Simulation summary

When a sheet of GeSb2Se2Te2 [R3m] (1 layer) is calculated with DFT (LDA) (remark: doubtful), the valence band maximum below the vacuum level is 5.8 eV.
When a 2D form of WMoS$_{3}$Se [Cm, no. 8] (1L) is calculated with DFT-r2SCAN (remark: doubtful), the valence band maximum below the vacuum level is 5.6 eV.
When a (100)-oriented slab of Mg$_{5}$ZnO$_{6}$ (approximately 13 Å thick, with Cd on the outermost Mg sites) is calculated with WC, the valence band maximum below the vacuum level is 4.8 eV.
We ran DFT-r2SCAN on a P atom occupying a Se lattice site (P$_{Se}$) in a sheet of WSeTe (1/12 substitution) (remark: doubtful) and found that its valence band maximum below the vacuum level is 5.4 eV.
When a 2D form of Zn$_{3}$SiGe$_{2}$Cl$_{18}$ is calculated with DFT-PBE, the valence band maximum below the vacuum level is 7.6 eV.
When the (010) facet of indium monoiodide (InI) [Cmcm, no. 63] (18.7 Å thin film) is calculated with PBE0@PBE, the valence band maximum below the vacuum level is 5.1 eV.
We ran DFT-r2SCAN on the (010) surface of K2Au2GeSe4 [Fddd] (14.0 Å film) and found that its valence band maximum below the vacuum level is 5.4 eV.
We ran HSE06@PBE on the (100) surface of ZrGeO4 [Cmmm] (9.8 Å film) and found that its valence band maximum below the vacuum level is 8.9 eV.
We ran DFT-PBE on the (001) surface of FePtSi2 [P21] (4.7 Å film) (remark: doubtful) and found that its valence band maximum below the vacuum level is 5.0 eV.
We ran DFT-PBE on the chalcopyrite CGSe(110) surface [I$\bar{4}$2d, no. 122] (11.9 Å thin film) and found that its valence band maximum below the vacuum level is 5.1 eV.
We ran DFT-PBEsol on the MgCd$_{3}$Se$_{2}$Te$_{2}$(11$\bar{2}$0) surface [P3m1, no. 156] (6.8 Å thin film) and found that its valence band maximum below the vacuum level is 5.6 eV.
Experimentally, AgCl (Fm-3m) has an ionisation energy of 7.55 eV (UPS). When the rocksalt silver monochloride(001) surface [Fm$\bar{3}$m, no. 225] (8.2 Å thin film) is calculated with DFT-r2SCAN, the valence band maximum below the vacuum level is 5.7 eV.
We ran DFT-PBE on the chalcopyrite AGS(110) surface (4.0 Å thin film) and found that its valence band maximum below the vacuum level is 6.3 eV.
We ran DFT-PBEsol on the (110) facet of silver indium ditelluride (AgInTe$_{2}$) [I$\bar{4}$2d, no. 122] (9.3 Å thin film) and found that its valence band maximum below the vacuum level is 5.2 eV.
We ran PBE+rVV10L on a 2D sheet of GeBiSbTe₄ [Cm] (1 layer) (remark: doubtful) and found that its valence band maximum below the vacuum level is 5.2 eV.
We ran AM05 on the (100) surface of In2GaAs3 [Imm2] (8.4 Å film) and found that its valence band maximum below the vacuum level is 4.8 eV.
When a (10$\bar{1}$0)-oriented slab of Al$_{5}$GaN$_{6}$ (film thickness ca. 9 Å, Miller–Bravais indices {11-20} in the underlying hexagonal lattice) is calculated with HSE06@PBE, the valence band maximum below the vacuum level is 6.8 eV.
When a 2D form of zirconium trisulphide (ZrS$_{3}$) is calculated with DFT (LDA), the valence band maximum below the vacuum level is 6.2 eV.
We ran DFT (LDA) on the (11-20) surface of GaAlN2 [P3m1] (9.5 Å film) and found that its valence band maximum below the vacuum level is 6.1 eV.
In the lab, WS2 (R3m) shows an ionisation energy of 5.74 eV (film, 1 layer). We ran rVV10 on a 2D form of 3R-tungsten(IV) sulfide (thickness of 2 layers) (remark: doubtful) and found that its valence band maximum below the vacuum level is 5.3 eV.
When a neutral S-on-Mo antisite in a sheet of WMoS4 (36-atom cell) is calculated with DFT-HSE06, the valence band maximum below the vacuum level is 5.7 eV.
When the rocksalt rubidium fluoride(001) surface [Fm$\bar{3}$m, no. 225] (8.6 Å thin film) is calculated with DFT-r2SCAN, the valence band maximum below the vacuum level is 6.1 eV.
When the (100) facet of zirconium oxide (ZrO$_{2}$) [P4$_{2}$/nmc, no. 137] (3.6 Å thin film) is calculated with DFT (LDA), the valence band maximum below the vacuum level is 6.4 eV.
When a 2D form of InGaSeTe [R3m, no. 160] (thickness of 2 layers) is calculated with rev-vdW-DF2 (remark: doubtful: the cell isn't fully relaxed), the valence band maximum below the vacuum level is 4.3 eV.